Calculated properties

With PBEsol, we obtain for Zr2Nb2CB3 in Cmmm (remark: without LO-TO splitting) a highest Γ-point phonon frequency of 667 cm^-1.
With PET-OMat-S (machine-learned potential), we obtain for hexagonal Pd2Ge in No. 189 (remark: without LO-TO splitting) a highest Γ-point phonon frequency of 223 cm^-1.
With r2SCAN, we obtain for Zn3AsI3 in No. 6 (remark: without LO-TO splitting) a highest Γ-point phonon frequency of 282 cm^-1.
Calculations on CoSi in No. 62 with SevenNet-0 (machine-learned potential) (remark: without LO-TO splitting) yield a highest Γ-point phonon frequency of 399 cm^-1. As measured, CoSi (P213) has a highest zone-centre phonon of 420 cm⁻¹ (single crystal, infrared reflectivity).
Calculations on SeTe2 in No. 1 (+1% biaxial strain in the (001) plane, other dimensions held) with HSE06+D3 (remark: without LO-TO splitting) yield a highest Γ-point phonon frequency of 196 cm^-1.
With PET-OMat-S (machine-learned potential), we obtain for Ca2Zn2GeSn in No. 187 (remark: without LO-TO splitting) a highest Γ-point phonon frequency of 219 cm^-1.
Calculations on NbPdGe in No. 189 with PBEsol (remark: without LO-TO splitting) yield a highest Γ-point phonon frequency of 262 cm^-1.
Calculations on HfTa2N in P4/nmm with PBEsol (remark: without LO-TO splitting) yield a highest Γ-point phonon frequency of 584 cm^-1.